Simulation summary

orthorhombic O7Sn2Sr3 (space group Cmcm, No. 63) / r²SCAN / E_f -2.61 eV per atom
orthorhombic Mo2ReS8Ti (space group Pmm2, No. 25) / r2SCAN+D3(BJ) / E_f -0.99 eV per atom
monoclinic BiCdIS2 (space group C2/m, No. 12) / PBEsol / E_f -0.54 eV per atom
InGa2Al3P3As3 (space group Cm) / PBEsol / E_f -0.39 eV per atom
monoclinic AsGaIn2Sb2 (space group Cm, No. 8) / MACE-MPA-0+D3(BJ) (machine-learned potential) / E_f -0.11 eV per atom
Sc2Bi2As3I3 (space group C2/m), sheet, 1 layer / PBE+D3(BJ) / E_f -0.70 eV per atom
monoclinic MoTe4W (space group Cm, No. 8), two-dimensional (2D) nanosheet, 1 layer thick / AM05 (remark: doubtful: it includes the strain energy of another functional's geometry) / E_f -0.09 eV per atom
rutile nickelous fluoride / WC (remark: doubtful) / E_f -1.51 eV per atom [expt.: formation enthalpy = -157.2 kcal/mol, or -2.272 eV/atom (298 K)]
orthorhombic Hf2O8TiZr (space group C222, No. 21) / PBE / E_f -3.40 eV per atom
Ga4PSb3 (space group Amm2) / MACE-MPA-0 (machine-learned potential) / E_f -0.18 eV per atom
rhombohedral AlGaS6Sc2 (space group R3, No. 146) / PW91 (remark: doubtful: it includes the strain energy of another functional's geometry) / E_f -1.40 eV per atom
rhombohedral Ga2SeTe (space group R3m, No. 160), two-dimensional (2D) nanosheet, 1 layer thick / r2SCAN+D3(BJ) / E_f -0.47 eV per atom
orthorhombic disodium selenate (Na2SeO4) (space group Fddd, No. 70) / PBE / E_f -1.15 eV per atom [expt.: formation enthalpy = -254 kcal/mol (298 K)]
cadmium(II) telluride (CdTe) / PBEsol+D3(BJ) (remark: doubtful: it includes the strain energy of another functional's geometry) / E_f -0.20 eV per atom [expt.: formation enthalpy = -92.5 kJ/mol (single crystal, 298 K)]
monoclinic C3Si (space group Cc, No. 9) / PBEsol (remark: doubtful: it includes the strain energy of another functional's geometry) / E_f 0.60 eV per atom
In2CS (space group R3m) / PBE / E_f 0.23 eV per atom
LaCoO3 (space group R-3c) / PBEsol (remark: doubtful: it includes the strain energy of another functional's geometry) / E_f -2.31 eV per atom [expt.: formation enthalpy = -1232 kJ/mol (powder, 298.15 K, acid solution calorimetry)]
rock-salt scandium(III) nitride (space group Fm-3m, No. 225) / SevenNet-0 (machine-learned potential) / E_f -1.95 eV per atom [expt.: formation enthalpy = -75 kcal/mol (298 K)]
triclinic O12P3Sr5 (space group P-1, No. 2) / PBEsol (remark: doubtful) / E_f -2.53 eV per atom
orthorhombic O4Sn3Zn (space group Cmmm, No. 65) / PBEsol / E_f -0.92 eV per atom
monoclinic As4Nb3P4Ta (space group Cm, No. 8) / PBE / E_f -0.61 eV per atom
InGa2Al3P6 (space group Cm) / PET-OMat-S (machine-learned potential) / E_f -0.49 eV per atom
In2Al5Ga (space group Fmmm) / PET-OMat-S (machine-learned potential) / E_f 0.12 eV per atom
monoclinic Al3Ga2P4Sb (space group Cm, No. 8) / MS2 (remark: doubtful: it includes the strain energy of another functional's geometry) / E_f -0.49 eV per atom